Crystal; Symmetry; Functional; Result; lab value
Na3Ca3AlAs4 (sodium calcium aluminum arsenide); P63mc; HSE06; calculated minimum direct energy gap 1.59 eV; -
RbScS2 (rubidium scandium sulfide); R-3m; HSE06; calculated minimum direct energy gap 3.68 eV; -
InGeO3; P-31m; HSE06; "calculated minimum direct energy gap 3.03 eV; calculated energy gap including spin-orbit interaction 2.74 eV"; -
SrHfO3; Pnma; HSE06; calculated minimum direct energy gap 5.86 eV; SrHfO3 (Pnma): band gap = 6.1 eV (film, spectroscopic ellipsometry)
double perovskite InNaRb2F6; -; HSE06; calculated minimum direct energy gap 7.80 eV; -
HgCu2SiTe2Se2; C2; r2SCAN+rVV10; calculated minimum direct energy gap 0.23 eV; -
Si2N3H; Cmc21; HSE06; calculated minimum direct energy gap 6.88 eV; -
Rb6AlSb3 (rubidium aluminum antimonide); P21/m; HSE06; calculated minimum direct energy gap 0.95 eV; -
MgSiAsP; I212121; HSE06; calculated minimum direct energy gap 1.89 eV; -
PbSnO4 (lead tin oxide); Cmmm; HSE06; calculated minimum direct energy gap 1.24 eV; -
half-Heusler CaLiAs; F-43m; HSE06; calculated minimum direct energy gap 2.83 eV; -
Pb2TeSe; R-3m; HSE06; calculated minimum direct energy gap 0.94 eV; PbSe0.5Te0.5 (alloy, Fm-3m): band gap = 0.3 eV (300 K, optical gap)